[SevenNet-0 (machine-learned potential)] indium niobate in F-43m: mean atomic volume = 30.6 Å^3/atom; vs experimental value: InNbO4 (P2/c): volume = 11.96 Å³/atom (diffraction)
[PET-OMat-S (machine-learned potential)] MgZrN2 in R-3m, under an applied pressure of 15 GPa: mean atomic volume = 10.8 Å^3/atom
[PBEsol] Y2GaSi2 in Immm: mean atomic volume = 19.8 Å^3/atom
[PBEsol0] fluorite-type lead fluoride: mean atomic volume = 16.9 Å^3/atom; vs experimental value: volume = 17.46 Å³/atom (diffraction)
[r2SCAN] Mg2Sc4Pd3Zn3 in Imm2: mean atomic volume = 17.6 Å^3/atom
[optB88-vdW] AlB3Sb3As in Pm: mean atomic volume = 19.9 Å^3/atom
[Stillinger-Weber (force field)] ZnHg3Se4 in P-43m: mean atomic volume = 26.7 Å^3/atom
[EAM (force field)] fcc gold, ε_biax = +1.5% in the (111) plane: mean atomic volume = 17.2 Å^3/atom; vs experimental value: unstrained Au (Fm-3m): volume = 16.88 Å³/atom (293 K, diffraction)
[PET-OMAD-S (machine-learned potential)] La2YAlO6 in R-3: mean atomic volume = 13.1 Å^3/atom
[r²SCAN-L] GeSiC in P3m1, under an applied pressure of 1.5 GPa: mean atomic volume = 14.0 Å^3/atom
[PBEsol] LaPt2CuSi2 in P-3m1: mean atomic volume = 17.4 Å^3/atom
[HSE12s] delta-niobium nitride: mean atomic volume = 10.4 Å^3/atom; vs experimental value: volume = 10.50 Å³/atom (diffraction)
[HSE06] Ag3Al5 in P2/m: mean atomic volume = 16.7 Å^3/atom
[LDA] ZrCuInAl in Pmmm: mean atomic volume = 17.0 Å^3/atom
[SOGGA11] MgZrZn in P4/nmm: mean atomic volume = 20.8 Å^3/atom
[r²SCAN+SOC] Tl2SnZn2Te4 in C2/m: mean atomic volume = 32.0 Å^3/atom